With r2SCAN+D3(BJ), we obtain for Y3Sc2Al3O12 in Ia-3d, cubic a calculated largest energy gap near the Fermi level of 4.993 eV and a calculated highest occupied to lowest unoccupied eigenvalue gap of 4.993 eV. Experimentally, it has a band gap of 6.0 eV (garnet, 298 K). Calculations on a (100) film of BaPd2Sb2 (about 7 Å thick) with HSE yield a density of states N(E) averaged over approximately E_F ± 0.2 eV of 0.474 states/eV per atom. Calculations on Y4Cu3AgSe8 in P3m1 with MACE-MPA-0 (machine-learned potential) yield a volume per atom of 24.5 Å³ per atom. Calculations on Nb3VAu2 in Amm2, orthorhombic with optB88-vdW yield a density of states N(E) averaged over approximately E_F ± 0.4 eV of 0.739 states/eV per atom. Calculations on sodium at the rubidium position in Rb2CdFCl3 in Immm, orthorhombic (substituted fraction x = 1/10) with DD-RSH-CAM yield a calculated largest energy gap near the Fermi level of 7.360 eV and a calculated highest occupied to lowest unoccupied eigenvalue gap of 7.360 eV. Calculations on BaHfP2(11-20) in R-3m, rhombohedral (slab thickness = 9.7 Å) with GGA-PBEsol yield an E_surf of 0.97 J m⁻². Calculations on germanium at the arsenic position (site 2 of 5) in In2Ga2BAs5 in Cm, monoclinic (substituted fraction x = 1/15) with r²SCAN yield a substitutional energy of 1.11 eV. Calculations on CsCeS2(11-20) in R-3m, rhombohedral (slab thickness = 4.2 Å) with GGA-PBEsol yield a VBM depth below vacuum of 2.38 eV. With MACE-MPA-0 (machine-learned potential), we obtain for U2Ru2Sn in P4/mbm, tetragonal a volume per atom of 20.0 Å³ per atom. Calculations on the (100) surface of MgCd2SSe2 in Imm2 (12.6 Å film) with HSE yield a mean distance to the closest neighbouring atom of 2.505 Å, a distance between the top and bottom atomic planes of the slab of 11.06 Å and a shortest interatomic contact of 2.406 Å. Calculations on Ti2RhPtCu2Al2 in P-4m2, tetragonal with rev-vdW-DF2 yield a density of states N(E) averaged over approximately E_F ± 0.4 eV of 0.556 states/eV per atom. With PET-OMat-S (machine-learned potential), we obtain for Mn6Si3Ge in R3m a shear sound speed (polycrystalline) of 3.615 km/s and a Debye temperature from elastic constants of 508.4 K. With GGA-PBEsol, we obtain for SrYSb in I4/mmm a density of states N(E) averaged over approximately E_F ± 0.4 eV of 1.042 states/eV per atom, a Voigt–Reuss–Hill shear modulus of 22.56 GPa, a Hill Young's modulus E_H of 56.69 GPa, a C11 of 61.71 GPa, a C12 of 18.34 GPa and a C13 of 28.60 GPa. With PET-OMAD-S (machine-learned potential), we obtain for Ge substituting for Sb (site 5 of 7) in In4Al3Sb7 in Cm (1 in 21) a substitutional energy of 0.65 eV. Calculations on Ru3Pt2Ni(11-20) in P3m1, trigonal (slab thickness = 5.4 Å) with r²SCAN yield a density of states N(E) averaged over approximately E_F ± 0.2 eV of 1.507 states/eV per atom. With GGA-PBEsol, we obtain for Si substituting for Al in Ti2AlN in P63/mmc (25% Si) a density of states N(E) averaged over approximately E_F ± 0.4 eV of 0.439 states/eV per atom. Calculations on MgCdS2(100) in P-4m2, tetragonal (slab thickness = 6.1 Å) with MACE-MPA-0 (machine-learned potential) yield an E_surf of 0.48 J m⁻². With SOGGA, we obtain for sodium at the zirconium position (next to 4 Nb, 4 Zn and 6 Zr) in Zr4NbZn3 in P4/mmm, tetragonal (12.5% Na-doped) a density of states N(E) averaged over approximately E_F ± 0.4 eV of 0.864 states/eV per atom. With r²SCAN, we obtain for a neutral Cu vacancy in Rh3CuAl2 in P4/mmm (24-atom cell, from the pure elements) an energy of formation of 1.54 eV. With rev-vdW-DF2, we obtain for HfZr3N4 in P-6m2 a density of states N(E) averaged over approximately E_F ± 0.4 eV of 0.271 states/eV per atom. With HISS, we obtain for the neutral zirconium vacancy (next to 12 Cr and 4 Zr) in Zr3Cr8Al in P3m1, trigonal (36-atom host supercell) a density of states N(E) averaged over approximately E_F ± 0.4 eV of 0.676 states/eV per atom. Calculations on BaAuO2(11-20) in R-3m, rhombohedral (slab thickness = 10.4 Å) with optB86b-vdW yield a vacuum work function of 4.56 eV. With HSE, we obtain for MgLa2IrO6(010) in P21/c, monoclinic (slab thickness = 8.4 Å) a calculated VBM–CBM gap of 1.45 eV. Calculations on sodium at the strontium position in SrYIr4 in F-43m, cubic (substituted fraction x = 1/4) with HSE yield a substitutional energy of 0.57 eV. Calculations on sodium at the yttrium position in M'-type YTaO4 (substituted fraction x = 1/4) with r²SCAN yield a calculated largest energy gap near the Fermi level of 3.767 eV and a calculated highest occupied to lowest unoccupied eigenvalue gap of 0.000 eV. Experimentally, undoped YTaO4 (P2/c) has a band gap of 5.1 eV (powder, absorption edge and luminescence excitation). Calculations on LaRh2P2 in Fmmm with r²SCAN yield a density of states N(E) averaged over approximately E_F ± 0.4 eV of 0.383 states/eV per atom. With r²SCAN, we obtain for silver at the gold position in Mg2YAu2 in I4/mmm, tetragonal (substituted fraction x = 1/10) a lattice constant a of 4.100 Å, a c-axis length of 12.73 Å, a mean dopant–neighbour distance over the 5 closest atoms of 2.761 Å and an atomic volume change ΔΩ/Ω_0 of 0.366 %. With HSE, we obtain for Ga substituting for Sn in Cu2ZnSnS4 in Pmn21 (1 in 4) (remark: doubtful) a calculated largest energy gap near the Fermi level of 1.325 eV. With r2SCAN+rVV10, we obtain for In4PAsSb2(11-20) in P3m1, trigonal (slab thickness = 4.4 Å) (remark: doubtful: it includes the strain energy of another functional's geometry) an E_surf of 0.47 J m⁻². Calculations on a sheet of AsSBr in P21/m (3 layers) with rVV10 yield an electron affinity of 5.14 eV. With HSE, we obtain for the neutral rhodium vacancy in V6RhCu in Pm-3, cubic (32-atom host supercell) a density of states N(E) averaged over approximately E_F ± 0.4 eV of 0.776 states/eV per atom. Calculations on the (101) surface of Ti4NiZn in P4/mmm (11.4 Å film) with GGA-PBEsol yield an E_surf of 2.27 J m⁻².